When ordered Na0.4Li1.6O (P4/nmm, no. 129) is calculated with evGW0, the theoretical E_gap is 7.52 eV.

When AlGaMgO4 (P4_122, no. 91) is calculated with HSE06, the theoretical E_gap is 5.58 eV.

When CaBa4O4 (I4/m, no. 87) is calculated with HSE06, the theoretical E_gap is 0.00 eV.

When SrGeN2 (P2_12_12_1, no. 19) is calculated with an optimally tuned hybrid with spin-orbit coupling, the theoretical E_gap is 4.35 eV.

When BaRbSbO4 (Pnma, no. 62) is calculated with HSE06, the theoretical E_gap is 4.55 eV.

We ran HSE06 on Ta2LaNaO7 (P4_122, no. 91) and found that its theoretical E_gap is 3.38 eV.

We ran DD-r2SCANH with spin-orbit coupling on rubidium metatitanate (Cmcm, no. 63) and found that its theoretical E_gap is 6.87 eV.

We ran HSE06 on Be2ZnS3 (Cc, no. 9) and found that its theoretical E_gap is 4.10 eV.

We ran HSE06 on actinium oxide (Ia-3, no. 206) and found that its theoretical E_gap is 3.96 eV.

We ran HSE06 on lanthanum borate (C2/c, no. 15) and found that its theoretical E_gap is 6.58 eV.

We ran HSE06 on Al2Nd2CaO7 (I4/mmm, no. 139) (remark: 4f levels left out) and found that its theoretical E_gap is 4.60 eV.

When Sr4Al6O12S (I-43m) is calculated with HSE06, the theoretical E_gap is 4.49 eV.

When PtSn12Ge11O48 (Cmmm) is calculated with B3LYP, the theoretical E_gap is 2.77 eV.

When Ca15Ge8SiO32 (P1, no. 1) is calculated with r2SCANh, the theoretical E_gap is 3.84 eV.

When AgS16AsF6 (C2/c, no. 15) is calculated with HSE06, the theoretical E_gap is 3.59 eV.

We ran HSE06 on Cr2GeO5 (C2/c, no. 15) and found that its theoretical E_gap is 4.29 eV.

When BeLi2O2 (Ibam, no. 72) is calculated with HSE06, the theoretical E_gap is 7.53 eV.

When Ta2BaCsO6F (P4/mmm, no. 123) is calculated with HSE06, the theoretical E_gap is 4.17 eV.

When K4SnS4 (P-421c) is calculated with HSE06, the theoretical E_gap is 3.53 eV.

We ran HSE06 on SnPO4 (P2_1/c, no. 14) and found that its theoretical E_gap is 4.78 eV.

We ran r2SCAN+rVV10 on MgAg2SiTe4 (I-4, no. 82) and found that its theoretical E_gap is 1.33 eV.

We ran HSE06 on MnGeN2 (Pna21) and found that its theoretical E_gap is 2.81 eV. In experiments on MnGeN2 (Pna21), the band gap is 2.5 eV (powder, diffuse reflectance).

When ZnTeO4 (P2_1/c, no. 14) is calculated with HSE06, the theoretical E_gap is 2.55 eV.

We ran HSE06 on Mg2InPN4 (I-42m) and found that its theoretical E_gap is 3.01 eV.

We ran r2SCANh on Ti7PdSr16O32 (P4/mmm, no. 123) and found that its theoretical E_gap is 2.59 eV.

When InGaN2 (R3m) is calculated with HSE06, the theoretical E_gap is 1.28 eV. Experiment gives In0.5Ga0.5N (alloy, wurtzite, P63mc) a band gap of 1.75 eV (film, 295 K, optical absorption).

When Co3ZrMgCaNaSi3 (P4/nmm, no. 129) is calculated with r2SCAN, the theoretical E_gap is 0.00 eV.

We ran DD-r2SCANH on LiBeVO4 (I-4) and found that its theoretical E_gap is 6.83 eV.

We ran HSE06 on Zn2Sb6Te4Se5S2 (P-3m1) and found that its theoretical E_gap is 0.62 eV.

We ran HSE06 on La2GeSe (I4_1/amd, no. 141) and found that its theoretical E_gap is 0.00 eV.

When AlIn2P3 (Cmc2_1, no. 36) is calculated with HSE06, the theoretical E_gap is 2.28 eV.

When HgBeS2 (I-42d) is calculated with DD-r2SCANH with spin-orbit coupling, the theoretical E_gap is 2.81 eV.